Crystal; Space group; Case; Method; Remark; Result; experiment
Al6VY; Fmm2; -; DFT-PBEsol; -; "unit cell dimension a 5.638 Å; unit cell dimension b 5.639 Å; unit cell dimension c 16.80 Å; D_calc 3.752 g/cc; mean nearest-neighbour distance 2.749 Å"; -
TiSnS4; P3m1; +1% biaxial strain in the (0001) plane; PBE+D3(BJ); -; "unit cell dimension a 3.565 Å; unit cell dimension c 11.41 Å; D_calc 3.898 g/cc; mean nearest-neighbour distance 2.505 Å; shortest bond length from Sn to its first coordination sphere 2.554 Å; longest Sn–X distance (X = first-shell neighbor) 2.556 Å"; -
La2Sb; I4/mmm; -; DFT-PBEsol; -; "unit cell dimension a 4.566 Å; unit cell dimension c 18.03 Å; D_calc 7.062 g/cc; mean nearest-neighbour distance 3.276 Å"; a = 4.626, c = 18.06 Å (powder, 298 K, X-ray diffraction), density = 6.87 g/cm³ (298 K, X-ray density)
Pt2S3Tl; P-3m1; -1.5% (0001) biaxial strain; DFT-PBE; -; "unit cell dimension a 7.094 Å; unit cell dimension c 6.391 Å; D_calc 8.236 g/cc; mean nearest-neighbour distance 2.485 Å; shortest bond length from S to its first coordination sphere 2.354 Å; longest S–X distance (X = first-shell neighbor) 2.401 Å"; -
BiGaTe2Zr2; P-4m2; -; DFT-PBEsol; -; "unit cell dimension a 3.999 Å; unit cell dimension c 8.661 Å; D_calc 8.590 g/cc; mean nearest-neighbour distance 2.948 Å"; -
Co2Pt3Si10; I4/mmm; P = 1.5 GPa; DFT-r2SCAN; -; "unit cell dimension a 3.848 Å; unit cell dimension c 29.01 Å; D_calc 7.609 g/cc; mean nearest-neighbour distance 2.366 Å; shortest bond length from Si to its first coordination sphere 2.307 Å; longest Si–X distance (X = first-shell neighbor) 2.721 Å"; -
Cd2SeTe; R3m; -; DFT-PBE; -; "unit cell dimension a 4.533 Å; unit cell dimension c 22.20 Å; D_calc 5.440 g/cc; mean nearest-neighbour distance 2.730 Å; shortest bond length from Te to its first coordination sphere 2.823 Å; longest Te–X distance (X = first-shell neighbor) 2.862 Å"; -
LuO3Y; P3m1; +1% (0001) biaxial strain; DFT-PBEsol; -; "unit cell dimension a 3.619 Å; unit cell dimension c 5.653 Å; D_calc 8.077 g/cc; mean nearest-neighbour distance 2.234 Å; shortest bond length from Lu to its first coordination sphere 2.149 Å; out-of-plane strain normal to (0001) -1.107 %"; -
V2WMoS8; P-6m2; +1% uniaxial strain along [1-100]; PBE+D3(BJ); -; "unit cell dimension a 3.168 Å; unit cell dimension c 23.64 Å; D_calc 5.190 g/cc; mean nearest-neighbour distance 2.372 Å; shortest bond length from S to its first coordination sphere 2.342 Å; longest S–X distance (X = first-shell neighbor) 2.412 Å"; -
δ-MoN; P63mc; +2% uniaxial strain along [0001]; DFT-PBE; -; "unit cell dimension a 5.712 Å; unit cell dimension c 5.786 Å; D_calc 8.934 g/cc; mean nearest-neighbour distance 2.158 Å; shortest bond length from Mo to its first coordination sphere 2.138 Å; longest Mo–X distance (X = first-shell neighbor) 2.251 Å"; "unstrained MoN (hexagonal): density = 9.18 g/cm³ (theoretical (full) density); unstrained MoN (hexagonal, P63mc): a = 5.725, c = 5.608 Å (superstructure cell with doubled axes)"
WZ AsIn; -; +3% (0001) biaxial strain; DFT-PBE; -; "unit cell dimension a 4.487 Å; unit cell dimension c 7.049 Å; D_calc 5.126 g/cc; mean nearest-neighbour distance 2.690 Å; shortest bond length from In to its first coordination sphere 2.690 Å; longest In–X distance (X = first-shell neighbor) 2.722 Å"; "unstrained AsIn (F-43m): density = 5.67 g/cm³; unstrained AsIn (wurtzite, P63mc): a = 4.274 Å"
19H-CSi; P3m1; +3% uniaxial deformation along [0001]; DFT-PBEsol; -; "unit cell dimension a 3.073 Å; unit cell dimension c 49.31 Å; D_calc 3.138 g/cc; mean nearest-neighbour distance 1.893 Å; shortest bond length from C to its first coordination sphere 1.892 Å; longest C–X distance (X = first-shell neighbor) 1.939 Å"; "unstrained CSi (19H, P3m1): a = 3.08, c = 47.85 Å; unstrained CSi (phase not stated): density = 3180 kg/m³, or 3.18 g/cm³"
HfZrTiN3; Imm2; -1.5% biaxial strain in the (001) plane; DFT-PBEsol; -; "unit cell dimension a 3.087 Å; unit cell dimension b 4.373 Å; unit cell dimension c 9.508 Å; D_calc 9.304 g/cc; mean nearest-neighbour distance 2.176 Å; shortest bond length from Zr to its first coordination sphere 2.186 Å"; -
TaMoS3Se; P3m1; -0.8% biaxial strain in the (0001) plane; rev-vdW-DF2; -; "unit cell dimension a 3.253 Å; unit cell dimension c 12.42 Å; D_calc 6.595 g/cc; mean nearest-neighbour distance 2.459 Å; shortest bond length from Ta to its first coordination sphere 2.460 Å; longest Ta–X distance (X = first-shell neighbor) 2.463 Å"; -
Al2Au3Cu2Pd2; P3m1; -0.75% uniaxial deformation along [0001]; DFT-PBEsol; -; "unit cell dimension a 4.338 Å; unit cell dimension c 8.164 Å; D_calc 12.29 g/cc; mean nearest-neighbour distance 2.569 Å; shortest bond length from Au to its first coordination sphere 2.567 Å; longest Au–X distance (X = first-shell neighbor) 3.097 Å"; -
Sc2Ru3Ni3C2; P-4m2; -; DFT-PBE; -; "unit cell dimension a 3.974 Å; unit cell dimension c 7.990 Å; D_calc 7.808 g/cc; mean nearest-neighbour distance 2.138 Å"; -
MoReS4; P-6m2; -; PBE+D3(BJ); -; "unit cell dimension a 3.139 Å; unit cell dimension c 11.92 Å; D_calc 6.698 g/cc; mean nearest-neighbour distance 2.398 Å; shortest bond length from S to its first coordination sphere 2.396 Å; longest S–X distance (X = first-shell neighbor) 2.399 Å"; -
AlLu2O6Sc; I4/m; P = 8 GPa; DFT-r2SCAN; -; "unit cell dimension a 5.284 Å; unit cell dimension c 7.553 Å; D_calc 8.154 g/cc; mean nearest-neighbour distance 1.945 Å; shortest bond length from O to its first coordination sphere 1.802 Å; longest O–X distance (X = first-shell neighbor) 2.290 Å"; -
CuPt-ordered InGaAs2; R3m; -2% biaxial strain in the (0001) plane; DFT-PBEsol; -; "unit cell dimension a 4.073 Å; unit cell dimension c 20.65 Å; D_calc 5.615 g/cc; mean nearest-neighbour distance 2.482 Å; shortest bond length from Ga to its first coordination sphere 2.442 Å; longest Ga–X distance (X = first-shell neighbor) 2.480 Å"; -
Al3GaIn2N6; Cm; +1.5% (001) biaxial strain; DFT-PBE; -; "unit cell dimension a 12.30 Å; unit cell dimension b 3.323 Å; unit cell dimension c 7.723 Å; D_calc 5.058 g/cc; mean nearest-neighbour distance 1.964 Å; shortest bond length from In to its first coordination sphere 2.125 Å"; -
CuGdSn; P6_3mc; +1% uniaxial deformation along [1-100]; DFT-PBE; -; "unit cell dimension a 4.605 Å; unit cell dimension c 7.375 Å; D_calc 8.377 g/cc; mean nearest-neighbour distance 2.803 Å; shortest bond length from Cu to its first coordination sphere 2.718 Å; longest Cu–X distance (X = first-shell neighbor) 3.059 Å"; unstrained CuGdSn (P63mc): a = 4.534 Å (single crystal, single-crystal X-ray diffraction)
BaCaMn2O6; P4/mmm; -; DFT-PBE; not the ground state; "unit cell dimension a 5.480 Å; unit cell dimension c 3.836 Å; D_calc 5.525 g/cc; mean nearest-neighbour distance 2.083 Å; shortest bond length from Ba to its first coordination sphere 2.740 Å; longest Ba–X distance (X = first-shell neighbor) 2.789 Å"; -
MgMn2Se3; Cmcm; -; DFT-PBE; -; "unit cell dimension a 3.821 Å; unit cell dimension b 19.88 Å; unit cell dimension c 6.285 Å; D_calc 5.163 g/cc; mean nearest-neighbour distance 2.696 Å; shortest bond length from Se to its first coordination sphere 2.682 Å"; -
beta-Mn2O7V2; C2/m; -1.5% uniaxial deformation along [100]; DFT-r2SCAN; -; "unit cell dimension a 6.294 Å; unit cell dimension b 8.763 Å; unit cell dimension c 5.031 Å; D_calc 3.957 g/cc; mean nearest-neighbour distance 1.797 Å; shortest bond length from Mn to its first coordination sphere 2.050 Å"; "Mn2O7V2 (beta, monoclinic, C2/m): a = 6.713, b = 8.725, c = 4.969 Å (diffraction, on the paper's own axes); unstrained Mn2O7V2 (thortveitite type, C2/m): density = 3.8 g/cm³ (X-ray)"
InO4V; Cmmm; -; DFT-PBEsol; -; "unit cell dimension a 6.601 Å; unit cell dimension b 6.831 Å; unit cell dimension c 2.993 Å; D_calc 5.653 g/cc; mean nearest-neighbour distance 1.905 Å"; InO4V (phase not stated): density = 4.61 g/cm³ (crystalline phase)
ClOSm; P4/nmm; +1.6% (110) biaxial strain; DFT-PBEsol; -; "unit cell dimension a 3.929 Å; unit cell dimension c 6.815 Å; D_calc 6.372 g/cc; mean nearest-neighbour distance 2.542 Å; shortest bond length from Sm to its first coordination sphere 2.289 Å; longest Sm–X distance (X = first-shell neighbor) 2.289 Å"; unstrained ClOSm (tetragonal layered, DyOCl-type, P4/nmm): a = 3.986, c = 6.729 Å (300 K, powder X-ray diffraction)
GePt2; P6_3/mmc; -; DFT-PBEsol; -; "unit cell dimension a 4.206 Å; unit cell dimension c 5.985 Å; D_calc 16.76 g/cc; mean nearest-neighbour distance 2.570 Å"; -
AlB5GaInN8; Pm; -0.75% (001) biaxial strain; DFT-PBEsol; -; "unit cell dimension a 4.731 Å; unit cell dimension b 2.762 Å; unit cell dimension c 9.983 Å; D_calc 4.807 g/cc; mean nearest-neighbour distance 1.620 Å; shortest bond length from N to its first coordination sphere 1.450 Å"; -
Al2SbAs; F-43m; -; DFT-PBEsol; -; "unit cell dimension a 11.86 Å; D_calc 3.993 g/cc; mean nearest-neighbour distance 2.529 Å"; -
CdZnTe2; P3m1; -1% biaxial strain in the (0001) plane; DFT-PBE; -; "unit cell dimension a 4.451 Å; unit cell dimension c 7.480 Å; D_calc 5.602 g/cc; mean nearest-neighbour distance 2.713 Å; shortest bond length from Cd to its first coordination sphere 2.803 Å; longest Cd–X distance (X = first-shell neighbor) 2.841 Å"; -
Co11Ge5Mn2V2; R-3m; -; DFT-PBE; -; "unit cell dimension a 4.062 Å; unit cell dimension c 49.68 Å"; -
Ge2O6Sn; C222; -; DFT-PBEsol; -; "unit cell dimension a 5.493 Å; unit cell dimension b 9.797 Å; unit cell dimension c 6.124 Å; D_calc 3.627 g/cc; mean nearest-neighbour distance 1.760 Å"; -